Simulation summary

ordered W₀.₅Mo₀.₅Te₂ (space group P6̄m2), +4.5% biaxial strain in the (0001) plane by rev-vdW-DF2 (remark: doubtful: the gap is so narrow that the bands may be inverted) => hole effective mass mh* harmonically averaged over directions 1.347 m_0
Ba₂SrV₆O₁₅ (space group C2) by r2SCAN => calculated Eg sampled on the k-grid (possibly larger than the full-zone gap, set to 0 when less than 0.1 eV) 0.36 eV
Rh3Pb2Se2 (space group R-3m) by PBE => ΔEf -0.21 eV/atom
wurtzite CdS (space group P63mc) by MACE-MPA-0+D3(BJ) (machine-learned potential) => arithmetic mean of the Voigt and Reuss shear moduli 11.35 GPa, isotropic Young's modulus in the Voigt–Reuss–Hill (VRH) scheme 31.88 GPa, stiffness matrix element C11 71.06 GPa, stiffness matrix element C12 53.86 GPa, stiffness matrix element C13 40.71 GPa, stiffness matrix element C33 88.52 GPa; vs experiment: shear modulus = 15 GPa (hexagonal, 293 K, polycrystal average from single-crystal data), Young's modulus = 45 GPa, C11 = 84.31 GPa (B4 (α-ZnS type), 300 K), C12 = 54 GPa, C13 = 46.2 GPa (hexagonal, single crystal, constant electric field), C33 = 91.83 GPa (B4 (α-ZnS type), 300 K)
MgGa2GeN4 (space group Pmm2) by PET-MAD-S 1.6 (machine-learned potential) => mean atomic volume 11.6 Å^3/atom
Sc2InGaSe6 (space group R3), +1% biaxial strain in the (0001) plane by SevenNet-0 (machine-learned potential) => mean atomic volume 24.8 Å^3/atom
Li₂TaNbO₆ (space group R3), +3.6% shear strain between [0001] and [1-100] by PBE (remark: doubtful) => electron band mass 3.11 m_0
Ni by r2SCAN => stiffness matrix element C12 174.4 GPa, stiffness matrix element C44 151.1 GPa, maximum spin magnetic moment on a single atom 0.787 μ_B; vs experiment: C12 = 153 GPa (fcc), C44 = 124.7 GPa (fcc), ordered moment = 0.6 μB (fcc, for Ni, 0 K, neutron diffraction)